HSE06 run on AgMn12Se12At (R3, no. 146) finished: calculated band gap = 2.77 eV
HSE06 run on Ba3BiBO3 (P63/mmc) finished: calculated band gap = 2.32 eV
HSE06 run on Sr3Zn3Te2O12 (Ia-3d, no. 230) finished: calculated band gap = 4.14 eV
r2SCAN+D3 run on CoSbSe (Pmn2_1, no. 31) finished: calculated band gap = 0.00 eV
HSE06 run on ordered GeTe0.25Se0.75 (Pmn2_1, no. 31) finished: calculated band gap = 0.87 eV
HSE06 run on magnesium iron oxide (Mg3FeO4) (Pm-3m, no. 221) finished: calculated band gap = 3.16 eV
GW (G0W0 from r2SCAN) run on PbLu5Y6O18 (Pm), start: r²SCAN finished: calculated band gap = 2.38 eV
DD-r2SCANH with spin-orbit coupling run on 3R-CuAlO2 finished: calculated band gap = 3.95 eV
r2SCANh run on La16Ir15AsO48 (P1, no. 1) finished: calculated band gap = 2.01 eV
r2SCANh run on zinc-blende ZnS finished: calculated band gap = 3.37 eV [experimental value: band gap 3.6 eV (sphalerite, at Γ)]
r2SCAN run on cesium titanium tungsten oxide (Cs2TiW3O12) (R3m, no. 160) finished: calculated band gap = 2.94 eV [experimental value: CsTi0.5W1.5O6 (alloy, Fd-3m): band gap 3.5 eV (diffuse reflectance)]
HSE06 run on Mg31TiIrV15O72 (P3) finished: calculated band gap = 2.16 eV
HSE06 run on AgBeAlTe3 (Cm) finished: calculated band gap = 1.92 eV
HSEsol run on Cu16Cd8ThSi7Te32 (P-42m, no. 111) finished: calculated band gap = 1.29 eV
HSE06 run on gallium tantalum fluoride (GaTaF6) (Ia-3, no. 206) finished: calculated band gap = 5.30 eV
HSE06 run on Mg2Zn2(NH2)3F5 (P1, no. 1) finished: calculated band gap = 5.32 eV